DFT results

Task: estimate the PBE result for ZrSi2O6 (C222) (at 3 GPa).
Answer: V/N 16.9 Å³ per atom

Q: What does PBEsol give for the lanthanum bismuth scandium oxide La2BiScO6 (P4/mmm, tetragonal)?
A: The calculated band gap is 0.00 eV.

Q: What does GFN1-xTB (tight binding) give for ZrSi3C2Ge2 (R3m) (at 12 GPa)?
A: The calculated band gap is 0.00 eV.

Q: What does WC give for bcc niobium metal (at 9 GPa)?
A: The density of states N(E) averaged over approximately EF ± 0.2 eV is 1.411 states/eV per atom and the average electron speed at the Fermi level is 5.990 10⁵ m/s.

Task: estimate the PBEsol result for the gallium aluminum oxide Ga3AlO6 (R32, rhombohedral) (R32 order with 38% unlike pairs).
Answer: energy difference ΔE with respect to the R3 ordered configuration 1.692 meV atom⁻¹

Q: What does PBE+U give for CsNiSnF7 (Cmcm)?
A: The length of lattice vector a is 6.488 angstrom, the length of lattice vector b is 11.71 angstrom and the cell parameter along the c axis is 8.179 angstrom.

Task: estimate the SevenNet-l3i5 (machine-learned potential) result for Cd4Hg4Te7Se (P3m1, trigonal) (+2.4% biaxial strain in the (10-10) plane).
Answer: E_strain 6.501 meV atom⁻¹ and average in-plane stress (σxx + σyy)/2 (tensile > 0) 1.205 GPa

Q: What does PW91 give for the molybdenum niobium nitride MoNbN2 (R-3m, rhombohedral)?
A: The V/N is 10.6 Å³ per atom.

Q: What does PBEsol give for STO (SrTiO3) (Amm2, orthorhombic) (at 6 GPa)?
A: The length of lattice vector a is 3.857 angstrom, the length of lattice vector b is 5.455 angstrom, the cell parameter along the c axis is 5.454 angstrom, the density is 5.311 g/cm^3, the mean distance to the closest neighbouring atom is 2.085 angstrom and the ΔV/V is -3.111 %.
Measurements on SrTiO3 (phase not stated) at ambient pressure find a density of 5110 kg/m³, or 5.11 g/cm³ (single crystal, cubic m3m).

Q: What does LDA give for Fe3NiN (Pm-3m)?
A: The net magnetization is 1.18 μB per atom.
Experimentally, Fe3NiN (Pm-3m) has a saturation moment per atom of 1.44 μB.

Task: estimate the LDA result for lead(II) selenide (PbSe) (Cmcm, orthorhombic) (-1.2% uniaxial strain along [100]) (remark: without LO-TO splitting).
Answer: highest Γ-point phonon frequency 142 cm-1

Task: estimate the Stillinger-Weber (force field) result for the cadmium zinc telluride CdZnTe2 (P3m1, trigonal).
Answer: bulk modulus B0 48 GPa

Task: estimate the r2SCAN result for hcp gold (+0.8% biaxial strain in the (11-20) plane).
Answer: average electron speed at the Fermi level 13.66 10⁵ m/s

Task: estimate the r²SCAN+rVV10 result for marcasite ruthenium diphosphide.
Answer: V/N 14.5 Å³ per atom
Experimentally, RuP2 (Pnnm) has a volume of 14.42 Å³/atom (diffraction).

Q: What does MACE-MPA-0 (machine-learned potential) give for Mg2SSe (P3m1)?
A: The V/N is 25.2 Å³ per atom.

Task: estimate the SevenNet-l3i5+D3(BJ) (machine-learned potential) result for the hafnium zirconium oxide Hf3ZrO8 (P1, triclinic).
Answer: formation energy per atom -3.57 eV/atom

Task: estimate the PBE result for the calcium iron boride Ca2Fe5B4 (Fmmm, orthorhombic).
Answer: net magnetization 0.52 μB per atom

Task: estimate the PET-OMat-S (machine-learned potential) result for Ge7Si5 (Cm, monoclinic).
Answer: G_VRH 50.95 GPa, Hill Young's modulus EH 122.9 GPa, νH 0.206, Vickers hardness (empirical model) 7.693 GPa, longitudinal wave velocity of the polycrystalline aggregate 5.840 km/s and isotropic aggregate VS 3.552 km/s

Q: What does revPBE give for β-cuprous chloride (-0.8% uniaxial strain along [1-100])?
A: The V/N is 21.6 Å³ per atom.
Experimentally, unstrained CuCl (P63mc) has a volume of 21.25 Å³/atom (diffraction).

Q: What does Tersoff (force field) give for Si3Ge5 (Pmm2, orthorhombic) (+1.5% biaxial strain in the (100) plane, other dimensions held)?
A: The E_strain is 6.127 meV atom⁻¹ and the average in-plane stress (σxx + σyy)/2 (tensile > 0) is 2.926 GPa.

Task: estimate the PET-MAD-S 1.6 (machine-learned potential) result for the zirconium tantalum silicide ZrTaSi2 (R-3m, rhombohedral) (remark: without LO-TO splitting).
Answer: highest Γ-point phonon frequency 375 cm-1

Q: What does GFN1-xTB (tight binding) give for NbW3S7Se (P3m1, trigonal) (+0.8% uniaxial strain along [11-20])?
A: The density of states N(E) averaged over approximately EF ± 0.4 eV is 0.251 states/eV per atom, the E_strain is 0.606 meV atom⁻¹ and the uniaxial tensile stress (negative in compression) is 1.320 GPa.

Task: estimate the revPBE+D3(BJ) result for silicon disulfide (SiS2) (P2_1/c, monoclinic) (+0.5% biaxial strain in the (100) plane).
Answer: V/N 21.1 Å³ per atom
Measurements on unstrained SiS2 (I-42d) find a volume of 21.34 Å³/atom (diffraction).

Q: What does Stillinger-Weber (force field) give for the cadmium mercury zinc sulfide CdHgZn2S4 (P3m1, trigonal) (+2% biaxial strain in the (0001) plane)?
A: The E_strain is 7.905 meV atom⁻¹ and the average in-plane stress (σxx + σyy)/2 (tensile > 0) is 2.794 GPa.

Q: What does PET-OMat-S (machine-learned potential) give for L12 HfRh3 (at 15 GPa)?
A: The V/N is 14.4 Å³ per atom.
In the lab, HfRh3 (Pm-3m) at ambient pressure shows a volume of 14.96 Å³/atom (diffraction).

Task: estimate the PBEsol result for cubic perovskite barium plumbate.
Answer: density of states N(E) averaged over approximately EF ± 0.2 eV 0.353 states/eV per atom

Task: estimate the optB88-vdW result for the hafnium zirconium titanium nitride HfZr2TiN4 (Cmme, orthorhombic).
Answer: density of states N(E) averaged over approximately EF ± 0.4 eV 0.360 states/eV per atom

Task: estimate the PBEsol result for lonsdaleite (C) (P63/mmc) (+1% biaxial strain in the (0001) plane).
Answer: length of lattice vector a 2.523 angstrom, cell parameter along the c axis 4.159 angstrom, density 3.480 g/cm^3, mean distance to the closest neighbouring atom 1.547 angstrom, shortest C nearest-neighbour distance 1.547 angstrom and distance from carbon to the furthest atom in its first coordination sphere 1.558 angstrom
Experiment gives unstrained C (P63/mmc) a = 2.52, c = 4.12 Å (diffraction). Experiment gives unstrained C (hexagonal (graphite), P63/mmc) a density of 2.25 g/cm³.

Task: estimate the SevenNet-0 (machine-learned potential) result for Nb2CN (Fd-3m, cubic).
Answer: V/N 11.3 Å³ per atom

Task: estimate the LDA result for niobium arsenide (NbAs) (I4_1md, tetragonal).
Answer: elastic stiffness constant C44 91.25 GPa

Task: estimate the LDA result for SnCdSe2 (P-6m2) (on the lattice of SnHgSe2).
Answer: calculated band gap 0.00 eV

Task: estimate the SevenNet-l3i5 (machine-learned potential) result for GeSi2O6 (C2, monoclinic) (+0.8% biaxial strain in the (001) plane).
Answer: E_strain 0.361 meV atom⁻¹ and average in-plane stress (σxx + σyy)/2 (tensile > 0) 0.553 GPa